DFT results

Within GGA-PBEsol, Ba2 La1 O6 Ta1 in C2/m (-1% biaxial strain in the (001) plane) (remark: without LO-TO splitting) is found to have a highest phonon wavenumber at q = 0 (without LO–TO splitting) of 777 cm-1. rutile GeO$_2$ in P4$_2$/mnm (-2.25% biaxial strain in the (110) plane) was studied in r²SCAN (remark: without LO-TO splitting), where its highest phonon wavenumber at q = 0 (without LO–TO splitting) equals 911 cm-1. As measured, unstrained GeO2 (rutile-type, P42/mnm) has a highest zone-centre phonon of 873 cm⁻¹ (300 K, micro-Raman spectroscopy). Within HSE, Al3BP3Sb in Amm2 (remark: without LO-TO splitting) is found to have a highest phonon wavenumber at q = 0 (without LO–TO splitting) of 612 cm-1. Within rVV10, Pt1 S3 Se1 W1 in P3m1 (remark: without LO-TO splitting) is found to have a highest phonon wavenumber at q = 0 (without LO–TO splitting) of 330 cm-1. At1 Bi1 S1 in P2$_1$/m (+4.5% uniaxial strain along [100]) was studied in PET-MAD-S 1.6+D3(BJ) (machine-learned potential) (remark: without LO-TO splitting), where its highest phonon wavenumber at q = 0 (without LO–TO splitting) equals 249 cm-1. Zr2N2Te in P63/mmc (+2% biaxial strain in the (0001) plane, other dimensions held) was studied in r²SCAN (remark: without LO-TO splitting), where its highest phonon wavenumber at q = 0 (without LO–TO splitting) equals 610 cm-1. Within GGA-PBEsol, Ca2 O4 Sn1 in Imma (remark: without LO-TO splitting) is found to have a highest phonon wavenumber at q = 0 (without LO–TO splitting) of 591 cm-1. Co1 Pb2 in I4/mcm (on the lattice of CoSn2) was studied in r²SCAN (remark: without LO-TO splitting), where its highest phonon wavenumber at q = 0 (without LO–TO splitting) equals 226 cm-1. Within GGA-PBEsol, ordered Mg$_{0.2}$Hg$_{0.2}$Zn$_{0.6}$S in R3m (remark: without LO-TO splitting) is found to have a highest phonon wavenumber at q = 0 (without LO–TO splitting) of 386 cm-1. CsMgSbBr6 in P312 was studied in r²SCAN (remark: without LO-TO splitting), where its highest phonon wavenumber at q = 0 (without LO–TO splitting) equals 245 cm-1. Within GGA-PBEsol, H6 Li2 Pt1 in Fm$\bar{3}$m (+3.6% biaxial strain in the (001) plane) (remark: without LO-TO splitting) is found to have a highest phonon wavenumber at q = 0 (without LO–TO splitting) of 2130 cm-1. Ir2 Rh1 Sc1 in P4/mmm was studied in GGA-PBEsol (remark: without LO-TO splitting), where its highest phonon wavenumber at q = 0 (without LO–TO splitting) equals 260 cm-1. ordered W$_{0.5}$Mo$_{0.5}$S$_{1.75}$Se$_{0.25}$ in P3m1 was studied in r2SCAN+D3(BJ) (remark: without LO-TO splitting), where its highest phonon wavenumber at q = 0 (without LO–TO splitting) equals 472 cm-1. ordered K$_{0.5}$Na$_{0.5}$ZnAs in P$\bar{3}$m1 was studied in GGA-PBEsol (remark: without LO-TO splitting), where its highest phonon wavenumber at q = 0 (without LO–TO splitting) equals 249 cm-1. Within rVV10, ordered WS$_{1.5}$Te$_{0.5}$ in P3m1 (+1% uniaxial strain along [11-20]) (remark: without LO-TO splitting) is found to have a highest phonon wavenumber at q = 0 (without LO–TO splitting) of 398 cm-1. Within r²SCAN, Cu1 Ga1 Ir1 Pd1 in F$\bar{4}$3m (at 10 GPa) (remark: without LO-TO splitting) is found to have a highest phonon wavenumber at q = 0 (without LO–TO splitting) of 233 cm-1. Within PET-OMat-S (machine-learned potential), 2H-Ag (remark: without LO-TO splitting) is found to have a highest phonon wavenumber at q = 0 (without LO–TO splitting) of 158 cm-1. Al2 Cu1 Ir1 in Fm$\bar{3}$m was studied in HSE (remark: without LO-TO splitting), where its highest phonon wavenumber at q = 0 (without LO–TO splitting) equals 318 cm-1. tetragonal Fe$_2$B was studied in SevenNet-l3i5 (machine-learned potential) (remark: without LO-TO splitting), where its highest phonon wavenumber at q = 0 (without LO–TO splitting) equals 503 cm-1. Ir1 Nb6 Ni1 in Pm$\bar{3}$ was studied in MACE-MPA-0 (machine-learned potential) (remark: without LO-TO splitting), where its highest phonon wavenumber at q = 0 (without LO–TO splitting) equals 217 cm-1. Al4 Cu4 Mo3 V1 in I4mm (at 4 GPa) was studied in MACE-MPA-0 (machine-learned potential) (remark: without LO-TO splitting), where its highest phonon wavenumber at q = 0 (without LO–TO splitting) equals 311 cm-1. ordered In$_{0.5}$Al$_{0.5}$P$_{0.25}$Sb$_{0.75}$ in R3m (on the lattice of In2Ga2PSb3) was studied in GGA-PBEsol (remark: without LO-TO splitting), where its highest phonon wavenumber at q = 0 (without LO–TO splitting) equals 414 cm-1. Hf1 S3 in P2$_1$/m (+4.5% uniaxial strain along [010]) was studied in r2SCAN+D3(BJ) (remark: without LO-TO splitting), where its highest phonon wavenumber at q = 0 (without LO–TO splitting) equals 535 cm-1. Experiment gives unstrained Hf1 S3 (P21/m) a highest zone-centre phonon of 524 cm⁻¹ (298 K, Ag mode, Raman). Au4 Pt1 in I4/m (+1.5% biaxial strain in the (100) plane) was studied in EAM (force field) (remark: without LO-TO splitting), where its highest phonon wavenumber at q = 0 (without LO–TO splitting) equals 128 cm-1. Na1 O2 Tl1 in R3m was studied in PET-OMAD-S (machine-learned potential) (remark: without LO-TO splitting), where its highest phonon wavenumber at q = 0 (without LO–TO splitting) equals 423 cm-1. Within r²SCAN, Se2 Te1 Y2 in P$\bar{3}$m1 (on the lattice of Y2S2Te) (remark: without LO-TO splitting) is found to have a highest phonon wavenumber at q = 0 (without LO–TO splitting) of 224 cm-1. S2 Se2 Ti1 W1 in P$\bar{6}$m2 (on the lattice of WNbS2Se2) was studied in rVV10 (remark: without LO-TO splitting), where its highest phonon wavenumber at q = 0 (without LO–TO splitting) equals 391 cm-1. Within rigid-ion Morse (force field), Ni1 O3 Zr1 in R$\bar{3}$ (+1.5% biaxial strain in the (10-10) plane) (remark: without LO-TO splitting) is found to have a highest phonon wavenumber at q = 0 (without LO–TO splitting) of 773 cm-1. Within r²SCAN, CdSn2ZnTe4 in C2/m (remark: without LO-TO splitting) is found to have a highest phonon wavenumber at q = 0 (without LO–TO splitting) of 130 cm-1. Within PET-OMat-S (machine-learned potential), PbCd3Se2Te2 in Cm (on the lattice of PbGe3Se2Te2) (remark: without LO-TO splitting) is found to have a highest phonon wavenumber at q = 0 (without LO–TO splitting) of 155 cm-1. Within GGA-PBEsol, Al4InNPAs3 in Cm (remark: without LO-TO splitting) is found to have a highest phonon wavenumber at q = 0 (without LO–TO splitting) of 691 cm-1. KAgSe in P4/nmm (+3.6% shear strain between [001] and [110]) was studied in PET-OMAD-S (machine-learned potential) (remark: without LO-TO splitting), where its highest phonon wavenumber at q = 0 (without LO–TO splitting) equals 148 cm-1.